Simulation summary

Formula, Symmetry, System, Functional, Remark, Result, experimental value
MgTlF3, #194, -, "r²SCAN+U, scaled to measurement", -, E_em(Mn²⁺) from r²SCAN+U 2.15 eV, -
CrSI, #59, -, r²SCAN+rVV10, the magnetic order is undecided, net spin moment 1.00 μ_B/atom, -
AlSb, #216, -, DFT (LDA), -, volume 28.5 Å3/atom, volume = 28.86 Å³/atom (diffraction)
La5Sb3, #193, -, r²SCAN+rVV10, -, ΔH_f -1.19 eV per atom, "formation enthalpy = -853.7 kJ/mol (300 K, direct-reaction isoperibol calorimetry)"
AlHf3C2 MAX phase, -, -, DFT-r2SCAN, -, elastic shear modulus 131 GPa; elastic modulus 311 GPa, -
AlTcZr2, #225, -, DFT-r2SCAN, -, volumetric mass density 6.87 g/cm³; crystal binding energy relative to isolated atoms 5.73 eV per atom; total DOS at the Fermi energy 0.488 per eV per atom, -
Pt15AgSi8, I-4m2, -, DFT-r2SCAN, -, B_0 217 GPa, -
In5AgRh6, #65, -, DFT-r2SCAN, -, ΔH_f -0.44 eV per atom, -
Sn3In4O12, #2, neutral In vacancy (V_In), DFT-r2SCAN, -, vacancy-induced change in total magnetic moment 1 Bohr magnetons, -
LiY3Ga2, P-3m1, -, DFT-r2SCAN, -, elastic shear modulus 35 GPa; elastic modulus 88 GPa, -
ZnIn2SnO6, R3, (01-12) surface, r²SCAN+rVV10, may be polar, surface energy γ 1.62 J m⁻², -
Y2NiGaSn5, Amm2, -, DFT-r2SCAN, -, B_0 72 GPa, -